formula & space group & case & functional & remark & atomic volume [Å³ per atom] & expt. \\
\hline
Cd$_2$Pb$_2$SnS$_5$ & R3m, rhombohedral & - & PET-OMat-S+D3(BJ) (machine-learned potential) & - & 23.1 & - \\
Hf$_3$VN$_4$ & P-6m2, hexagonal & - & r2SCAN+SOC & - & 10.9 & - \\
Bi$_3$O$_4$Br & P4/mmm, tetragonal & - & HSE06 hybrid DFT & - & 18.1 & Bi3O4Br (Pnna): volume = 19.23 Å³/atom (diffraction) \\
N$_3$SO$_2$F & Cc, monoclinic & 0.5 GPa & r2SCAN+D3(BJ) & - & 13.4 & - \\
Ni$_3$Sn$_4$ & C2/m, monoclinic & 10 GPa & r2SCAN meta-GGA & - & 16.5 & Ni3Sn4 (C2/m) at ambient pressure: volume = 17.86 Å³/atom (diffraction) \\
HfTi3C2N2 & P4/mmm & - & SevenNet-0 (machine-learned potential) & - & 10.6 & - \\
Mo$_2$Ru$_4$RhAl & R-3m, rhombohedral & - & HSE06 hybrid DFT & - & 13.9 & - \\
CuAl2-type FeGe$_2$ & - & - & DFT-LDA & - & 13.4 & - \\
AgSnGaF$_6$ & P312, trigonal & - & PET-OMat-S (machine-learned potential) & - & 15.9 & - \\
NbMoW$_{10}$ & P-1, triclinic & - & r2SCAN meta-GGA & - & 16.0 & - \\
Ba$_2$CaAu & P4/mmm, tetragonal & - & PET-MAD-S 1.6 (machine-learned potential) & - & 42.1 & - \\
HfCuAl & P4/nmm, tetragonal & - & r2SCAN meta-GGA & - & 16.5 & - \\
VNO2F6 & Cmmm & at 4 GPa & PET-OMat-S+D3(BJ) (machine-learned potential) & - & 11.5 & - \\
Ta$_2$C & P-31m, trigonal & - & r2SCAN meta-GGA & - & 13.8 & Ta2C (P-3m1): volume = 13.77 Å³/atom (293 K, diffraction) \\
Ba$_2$YPdO$_6$ & Fm-3m, cubic & - & r2SCAN+rVV10 & - & 14.4 & - \\
HgBe2S2Te & P3m1 & - & r2SCAN meta-GGA & - & 20.6 & - \\
Hf2Ta3VC6 & P3m1 & - & PET-OMAD-S (machine-learned potential) & - & 11.0 & - \\
MgZn4S3Te2 & Imm2 & -1% uniaxial strain along [100] & GGA-PBEsol & - & 23.1 & - \\
Cs2TaOCl5 & I4mm & - & TM & - & 28.6 & - \\
AlB$_2$ & P6/mmm, hexagonal & - & OFR2 & - & 8.5 & - \\
Mo3Ni & Pm-3n & - & SOGGA & - & 14.0 & - \\
Al$_3$B$_2$As$_5$ & Imm2, orthorhombic & biaxial ε$_∥$ = -1.5%, (100) plane & PET-MAD-S 1.6+D3(BJ) (machine-learned potential) & - & 18.3 & - \\
LuSbSe & I4/mmm, tetragonal & - & HSE06 hybrid DFT & - & 24.4 & - \\
Co$_2$GaBiO$_6$ & R3, rhombohedral & - & SevenNet-0 (machine-learned potential) & not the ground state & 11.1 & - \\